First-principles data

Formula & Space group & System & Method & Remark & Result & measured \\
\hline
orthorhombic HfSi$_2$O$_6$ & C222 & - & GGA-PBE & doubtful & hole mass (harmonic mean over directions) 1.953 m_e & - \\
BaGeZr2O6 & Pmm2 & - & GGA-PBE & doubtful & hole mass (harmonic mean over directions) 3.972 m_e & - \\
monoclinic AlCdS$_2$Cl & P2/m & - & GGA-PBE & - & hole mass (harmonic mean over directions) 0.862 m_e & - \\
monoclinic Zn$_2$MgO$_3$ & Cc & uniaxial strain ε = -4.5% along [001] & GGA-PBEsol & - & hole mass (harmonic mean over directions) 0.757 m_e; energy relative to the unstrained cell 8.736 meV/atom; uniaxial stress, positive in tension -4.931 GPa & - \\
vanadium rhenium sulfide (VReS₄) & - & 2D form & LDA (VWN) & - & hole mass (harmonic mean over directions) 3.101 m_e & - \\
pyrophanite (TiMnO$_3$) & R$\bar{3}$ & - & GGA-PBE & - & hole mass (harmonic mean over directions) 2.608 m_e; largest spin moment on one atom 4.211 μB & ordered moment 4.55 μB (powder, for Mn, 4.2 K, neutron diffraction) \\
rhombohedral AlInMgO$_4$ & R3m & uniaxial strain ε = +2% along [1$\bar{1}$00] & r²SCAN & doubtful & hole mass (harmonic mean over directions) 2.840 m_e & - \\
orthorhombic Ba$_3$B$_2$As$_4$ & P2$_1$2$_1$2$_1$ & -1% (010) biaxial strain & GGA-PBEsol & - & hole mass (harmonic mean over directions) 1.375 m_e; energy relative to the unstrained cell 0.929 meV/atom; mean in-plane stress, positive in tension -0.502 GPa & - \\